Calculated properties

Within DFT (r2SCAN), RbH3Cu2S2O10 in C2/m (on the lattice of KH3Cu2S2O10) is found to have a largest single-site spin moment (m_max) of 0.706 μB.

Within hybrid DFT (HSE06), Ba2UZnO6 in Fm-3m, cubic ((001) in-plane biaxial strain of +1.5%) is found to have a calculated bandgap energy of 3.6 eV.

ErCu2As2 in P-3m1 was studied in DFT (PBEsol), where its density of electronic states g(E) within roughly 0.2 eV on either side of the Fermi level equals 1.481 states/eV per atom, its spin polarization near the Fermi level equals -65.40 % and its largest single-site spin moment (m_max) equals 2.602 μB.

Within DFT (PBEsol), Co3GeSi in Cmcm, orthorhombic (magnetic ordering: ferromagnetic) is found to have an enthalpy of formation of -0.3 eV/atom.

Within r2SCAN+rVV10, B2 TiPt in Pm-3m is found to have a mean atomic volume of 16 Å^3/atom. In experiments on it, the volume is 16.26 Å³/atom (diffraction).

Within DFT (r2SCAN), In7Te10 in R32 (-0.75% biaxial strain in the (0001) plane) is found to have a calculated bandgap energy of 1.4 eV.

Within DFT (r2SCAN), Na2TiWN4 in I-4, tetragonal is found to have a theoretical density of 4.700 g/cc, a ⟨d_NN⟩ of 2.019 Å, an a of 5.254 Å, a c lattice constant of 8.542 Å and an average nearest-neighbor distance at the 4-coordinate Na site of 2.470 Å.

Pb4SSe3 in Cmmm, orthorhombic was studied in DFT (r2SCAN), where its G_VRH equals 30.07 GPa, its E_VRH equals 75.94 GPa, its VRH Poisson's ratio equals 0.263, its aggregate compressional wave velocity V_P equals 3.433 km/s and its transverse sound velocity v_t of the polycrystalline aggregate equals 1.948 km/s.

Within HSE06+BSE, C4H6O2 in Fdd2, orthorhombic (external pressure of 8 GPa) (remark: doubtful: the result may have an error that comes from the set-up or the analysis) is found to have an optical gap (lowest bright exciton) of 5.658 eV.

C10H12Br2CuN4O2 in P-1 (at 2 GPa) was studied in r2SCAN+D3(BJ), where its a equals 3.696 Å, its cell length b equals 7.151 Å, its c lattice constant equals 11.29 Å, its theoretical density equals 2.504 g/cc, its ⟨d_NN⟩ equals 1.260 Å and its shortest Cu–neighbor distance in the first coordination shell equals 2.003 Å. As measured, C10H12Br2CuN4O2 (P-1) has a = 3.926, b = 7.471, c = 11.568 Å (single crystal, 123 K, single-crystal X-ray diffraction, on the paper's own axes).

MgZnS2 in Pmc21 (-1.2% uniaxial strain along [010]) was studied in hybrid DFT (HSE06), where its calculated minimum direct energy gap equals 3.830 eV, its reciprocal of the direction-averaged inverse hole effective mass equals 0.707 m_0, its strain energy equals 0.741 meV atom⁻¹ and its longitudinal stress in uniaxial tension (+) or compression (−) equals -0.907 GPa.

Within DFT (PBEsol), Sr2MnReO6 in Fm-3m, cubic (external pressure of 4 GPa) (remark: doubtful) is found to have a mean atomic volume of 12 Å^3/atom.

Within DFT (LDA), Mg2SnBeSe4 in C2/m, monoclinic is found to have a calculated minimum direct energy gap of 1.411 eV.

Zr6AlGa2N3 in C2/m, monoclinic was studied in DFT (PBEsol), where its density of electronic states g(E) within roughly 0.4 eV on either side of the Fermi level equals 0.375 states/eV per atom.

Ni2AgPb in Fm-3m, cubic was studied in DFT (r2SCAN), where its density of electronic states g(E) within roughly 0.4 eV on either side of the Fermi level equals 0.620 states/eV per atom, its G_VRH equals 29.11 GPa, its E_VRH equals 81.42 GPa, its c11 equals 145.3 GPa, its c12 equals 127.9 GPa and its c44 equals 61.44 GPa.

Within optB88-vdW, C6FI2N3O6 in C2, monoclinic (external pressure of 0.5 GPa) is found to have a mean atomic volume of 15 Å^3/atom.

CuAl2-type iron digermanide (uniaxial [100] strain of +3%) was studied in DFT (r2SCAN), where its net magnetization equals 0.6 μ_B/atom.

Within optB88-vdW, ZrPt3 in I4/mmm, tetragonal is found to have a Debye temperature (elastic) of 299.3 K.

trisodium phosphide (Na3P) in Pm-3m, cubic was studied in WC, where its m_e* equals 0.17 m_0.

Within DFT (PBEsol), La6Bi3PTe2 in C2/m, monoclinic (keeping the La6Bi3PSe2 lattice) is found to have a calculated bandgap energy of 0.0 eV.

Within DFT (r2SCAN), Sn2GeSiP4 in I-4, tetragonal is found to have a calculated bandgap energy of 0.0 eV.

GaAlSbAs in Pmm2, orthorhombic was studied in LC-ωPBE, where its calculated bandgap energy equals 5.0 eV.

V2MoFe in Fm-3m, cubic was studied in DFT (PBEsol) (remark: doubtful), where its average v_F equals 2.501 10⁵ m/s.

Ni2Co7 in Immm, orthorhombic ((100) in-plane biaxial strain of -1%) was studied in SevenNet-0 (machine-learned potential), where its strain energy equals 1.813 meV atom⁻¹ and its mean in-plane stress σ_∥ (positive = tensile) equals -2.696 GPa.

Within GFN1-xTB (tight binding), In2Al2BP5 in Cm, monoclinic ((010) in-plane biaxial strain of -2.4%) is found to have a mean atomic volume of 21 Å^3/atom.

TaNbWMo in Imm2 was studied in DFT (r2SCAN), where its theoretical density equals 13.71 g/cc, its ⟨d_NN⟩ equals 2.789 Å, its a equals 6.450 Å, its cell length b equals 6.452 Å and its c lattice constant equals 12.89 Å. Experimentally, TaNbWMo (bcc, Im-3m) has a density of 13.75 g/cm³ (as-cast, near-equiatomic).

Within revTPSS, PbGeSi3 in C2/m, monoclinic is found to have a density of electronic states g(E) within roughly 0.2 eV on either side of the Fermi level of 0.056 states/eV per atom.

Within DFT (PBEsol), CdAl4SbAs3Se in Pm, monoclinic (+2.25% (100) biaxial strain, out-of-plane dimension fixed) is found to have a reciprocal of the direction-averaged inverse hole effective mass of 0.252 m_0, a strain energy of 11.39 meV atom⁻¹ and a mean in-plane stress σ_∥ (positive = tensile) of 3.155 GPa.

Within DFT (PBEsol), Na2YAsO4 in P2/m is found to have a calculated minimum direct energy gap of 1.951 eV.

Sr2MgIn3 in Cm, monoclinic was studied in DFT (PBEsol), where its enthalpy of formation equals -0.4 eV/atom.

Pt2GeSn in Fdd2, orthorhombic was studied in r2SCAN+SOC (remark: doubtful: it includes the strain energy of another functional's geometry), where its enthalpy of formation equals -0.5 eV/atom.

HgCu4S5 in I-4, tetragonal was studied in DFT (PBEsol), where its mean atomic volume equals 18 Å^3/atom.